Computed values

compound	symmetry	system	method	V/N [Å3/atom]	observed
PoSe2	R-3m	+1% uniaxial strain along [1-100]	DFT (LDA)	27.3	-
cubic Pt3Al	-	biaxial ε∥ = +0.8%, (110) plane	DFT (r2SCAN)	14.9	-
Sr10N4SeS3	P1	-2% biaxial strain in the (010) plane	DFT (r2SCAN)	24.8	-
Na2BeGeP2	P3m1	-	DFT (PBEsol)	19.3	-
NiAs-type barium monoxide	P63/mmc, #194	biaxial ε∥ = -3%, (10-10) plane	r²SCAN+D4	19.7	-
USb	Fm-3m	-	DFT (r2SCAN)	32.1	volume 29.66 Å³/atom (diffraction)
In4Ga3AlAs8	P-4m2, #115	-1.5% uniaxial strain parallel to [110]	hybrid DFT (HSE06)	25.4	-
Cd3Zn5S6Te2	P3m1, #156	biaxial ε∥ = -0.8%, (0001) plane	DFT (PBEsol)	23.1	-
Be2Mg3Se2Te3	R3m	+1% biaxial strain in the (0001) plane	PET-OMat-S (machine-learned potential)	27.2	-
AsSe2	C2/m	-	r²SCAN+D3(BJ)	25.4	-
Zr3Co2In3	P-62m, #189	-	PET-OMat-S (machine-learned potential)	19.1	-
Cu2HgAl2S5	Cc, #9	-	DFT (PBEsol)	19.4	-
MgHgPb2As4	I-4, #82	-	MACE-MPA-0+D3(BJ) (machine-learned potential)	29.2	-
V6MnCo	Cmmm, #65	ordered, space group Cmmm	DFT (r2SCAN)	12.2	-
bromine	C2/m, #12	-	DFT (LDA)	29.6	Br (Cmce): volume 32.99 Å³/atom (170 K, diffraction)
Ca3Y	Cmmm, #65	at 2 GPa	DFT (PBEsol)	34.3	-